Computed values

Calculations on the molybdenum carbide Mo₃C₂ (Pnnm) with DFT (r2SCAN) yield a volume of 11.6 Å³/atom.

With DFT (r2SCAN), we obtain for Ti₄SiC₃ (P6₃/mmc) a volume of 11.6 Å³/atom.

Calculations on the calcium cadmium arsenide Ca₂CdAs₂ (Pnma) with hybrid DFT (HSE06) yield a volume of 25.8 Å³/atom. When Ca2CdAs2 (Cmc21) is measured, the volume is 25.44 Å³/atom (296 K, diffraction).

Calculations on (C₂H₆)(CH₄)(HCl)₂(PCl₂F) (P1) with r2SCAN+rVV10 yield a volume of 13.5 Å³/atom.

With optB86b-vdW, we obtain for the thallium lead telluride Tl₂Pb₂Te₃ (R3̄m) a volume of 34.9 Å³/atom.

Calculations on the lead hafnium oxide PbHfO₃ (R3c) with DFT (r2SCAN) yield a volume of 14.2 Å³/atom. In experiments on PbHfO3 (Pbam), the volume is 14.12 Å³/atom (diffraction).

With DFT (r2SCAN), we obtain for ZrBe2 (P6/mmm) a volume of 13.7 Å³/atom.

Calculations on BPSe4 (I222) with r2SCAN+rVV10 yield a volume of 25.1 Å³/atom.

Calculations on ordered In₀.₂Al₀.₈P (I4̄) with r2SCAN+rVV10 yield a volume of 21.3 Å³/atom.

Calculations on the potassium nickel fluoride K₂NiF₆ (P3̄m1) with DFT (r2SCAN) yield a volume of 14.1 Å³/atom.

With r2SCAN+rVV10, we obtain for the cesium indium oxide CsInO₂ (Pna2₁) a volume of 20.9 Å³/atom.

With r2SCAN+rVV10, we obtain for SeS (P4/nmm) a volume of 24.7 Å³/atom.

Calculations on the sodium silver aluminum antimonide Na₂AgAlSb₂ (P4̄m2) with DFT-PBEsol yield a volume of 24.5 Å³/atom.

With DFT (r2SCAN), we obtain for K2TiMoO6 (I4mm) a volume of 12.5 Å³/atom.

Calculations on the lithium manganese telluride LiMn₂Te₃ (R3m) with DFT (r2SCAN) yield a volume of 26.5 Å³/atom.

With DFT (r2SCAN), we obtain for the technetium iridium silicide TcIrSi₃ (P4̄c2) a volume of 14.1 Å³/atom.

Calculations on SrGeN₂ (P2₁/c) with DFT (r2SCAN) yield a volume of 15.2 Å³/atom.

With DFT (r2SCAN), we obtain for AgGeSbSe₃ (Cc) a volume of 26.6 Å³/atom.

Calculations on the gold aluminum telluride AuAlTe₂ (Pna2₁) with hybrid DFT (HSE06) yield a volume of 30.0 Å³/atom.

With HSE06+D3, we obtain for AlSiS₃ (R3̄) a volume of 18.3 Å³/atom.

Calculations on MgLiKSiS₄ (Pca2₁) with r2SCAN+rVV10 yield a volume of 22.0 Å³/atom.

With DFT (r2SCAN), we obtain for intermetallic ScMnCo₄Al₂ (P4/mmm) a volume of 12.5 Å³/atom.

With DFT (r2SCAN), we obtain for SrCuSi (P63/mmc) a volume of 22.6 Å³/atom.

With r2SCAN+U, we obtain for the titanium ruthenium oxide Ti₂RuO₆ (P4₂/mnm) a volume of 10.6 Å³/atom.